First-principles data

Q: What does hybrid DFT (HSE06) give for the (110) surface of RbNa4I5 (space group C2/m) (8.8 Å film)?
A: The computed smallest direct gap is 4.419 eV.

Q: What does hybrid DFT (HSE06) give for the monoclinic ordered Bi2S2.5Se0.5 (010) surface (space group C2/m) (6.1-Å-thick slab)?
A: The computed smallest direct gap is 1.292 eV.

Q: What does hybrid DFT (HSE06) give for hexagonal TiSiO4 (space group P63mc)?
A: The computed smallest direct gap is 5.935 eV.

Q: What does hybrid DFT (HSE06) give for the (11-20) surface of KAgF6 (space group R-3m) (11.5 Å film)?
A: The computed smallest direct gap is 3.505 eV.

Q: What does HISS give for a (100)-oriented film of CaBi2F8 (thickness t ≈ 8 Å (ordered-cell indices), H substitution at the outermost F sites)?
A: The computed smallest direct gap is 4.684 eV.

Q: What does DFT (LDA) give for the tetragonal ZnAs2 (100) surface (space group P43212) (8.0-Å-thick slab) (remark: doubtful: the gap is so narrow that the bands may be crossed or inverted)?
A: The computed smallest direct gap is 0.396 eV.
Experimentally, bulk ZnAs2 (P21/c) has a band gap of 0.9 eV (298 K).

Q: What does hybrid DFT (HSE06) give for the γ-CuI (110) surface (6.3-Å-thick slab)?
A: The computed smallest direct gap is 2.830 eV.
As measured, bulk CuI (F-43m) has a band gap of 3.0 eV.

Task: estimate the EV93 result for monoclinic Li2NiO3 (space group C2/m).
Answer: computed smallest direct gap 1.328 eV

Task: estimate the DFT (r2SCAN) result for the orthorhombic CaSnO3 (110) surface (space group Cmcm) (12.0-Å-thick slab).
Answer: computed smallest direct gap 2.189 eV

Q: What does HSE12s give for half-Heusler ZrIrAs (space group F-43m)?
A: The computed smallest direct gap is 1.034 eV.

Q: What does DFT-PBEsol give for the monoclinic ordered Sn0.4Ge0.6Te (010) surface (space group Cm) (6.4-Å-thick slab)?
A: The computed smallest direct gap is 0.360 eV.

Task: estimate the DFT-PBEsol result for the trigonal Pb2SnSTe2 (11-20) surface (space group P-3m1) (8.8-Å-thick slab).
Answer: computed smallest direct gap 0.822 eV

Task: estimate the hybrid DFT (HSE06) result for tetragonal ordered Cd0.2Zn0.8O (space group I-4).
Answer: computed smallest direct gap 1.975 eV

Q: What does hybrid DFT (HSE06) give for the orthorhombic HfTi2SiO8 (100) surface (space group Imm2) (9.6-Å-thick slab)?
A: The computed smallest direct gap is 2.828 eV.

Q: What does DFT (r2SCAN) give for the triclinic SnZnO2 (001) surface (space group P-1) (22.2-Å-thick slab)?
A: The computed smallest direct gap is 1.933 eV.

Task: estimate the hybrid DFT (HSE06) result for the (100) surface of YTaO4 (space group Pmn21) (10.6 Å film) (remark: doubtful: the cells may differ in a second way, such as a distortion that only some of them made, so their differences needn't come from the stated change).
Answer: computed smallest direct gap 4.458 eV
Measurements on bulk YTaO4 (C2/c) find an optical gap of 5.0 eV (single crystal, absorption edge from Tauc plots of polarized transmittance).